Calculated properties

VLiK2O4 (space group C2/m) by HSE06 with spin-orbit coupling → theoretical bandgap 5.7 eV
Zr3SiO8 (space group I-42m) by DD-RSH-CAM with spin-orbit coupling → theoretical bandgap 6.7 eV
8H-zinc(II) sulfide (space group P6_3mc) by HSE06 → theoretical bandgap 3.3 eV [observed: band gap = 3.83 eV (8H)]
RbLa2CuS4 (space group Cmcm) by HSE06 → theoretical bandgap 2.1 eV
Pt6Si5 (space group P21/m) by r2SCAN → theoretical bandgap 0.0 eV
RbPO3 (space group P21/c) by r2SCAN+rVV10 → theoretical bandgap 6.1 eV
InMg2CuS4 (space group I-42m) by HSEsol → theoretical bandgap 2.5 eV
grattarolaite (Fe3O7P) by HSE06 → theoretical bandgap 3.9 eV
Al4GaAgS8 (space group F-43m) by HSE06 → theoretical bandgap 1.2 eV
Cu2BeSiTe4 (space group I-4) by DD-r2SCANH with spin-orbit coupling → theoretical bandgap 1.1 eV
BeCd3Se4 (space group P-43m) by HSE06 → theoretical bandgap 2.1 eV
Ca2Al2Sn2O9 (space group Pbcn) by HSE06 → theoretical bandgap 4.8 eV
strontium orthoplumbate (Sr2PbO4) (space group Pbam) by an optimally tuned hybrid with spin-orbit coupling → theoretical bandgap 3.1 eV [observed: band gap = 1.75 eV (orthorhombic Pbam, powder, 300 K, UV-Vis diffuse reflectance)]
Ca4PdO6 (space group R-3c) by HSE06 → theoretical bandgap 3.6 eV
Zn3Rh4Ce (space group R-3m) by r2SCAN → theoretical bandgap 0.0 eV
potassium indium double tungstate (KInW2O8) (space group P-3m1) by r2SCAN → theoretical bandgap 5.2 eV
C3A (Ca3Al2O6) (space group R-3c) by HSE06 → theoretical bandgap 5.1 eV
Ba5O(AsO4)3 (space group P63/m) by HSE06 → theoretical bandgap 3.4 eV
AlInNa2Te4 (space group I-42m) by HSEsol → theoretical bandgap 1.7 eV
Hg2PbO4 (space group Pbam) by HSE06 → theoretical bandgap 0.4 eV
Mn2NiLi5O8 (space group C2/m) by r2SCAN+U → theoretical bandgap 1.1 eV
AlScAg2O4 (space group P-3m1) by HSE06 → theoretical bandgap 3.0 eV
AuSbS (space group Pnma) by r2SCAN+rVV10 (remark: without spin-orbit coupling) → theoretical bandgap 0.0 eV
AgPS (space group Pnma), start: r²SCAN by GW (G0W0@r2SCAN) → theoretical bandgap 1.0 eV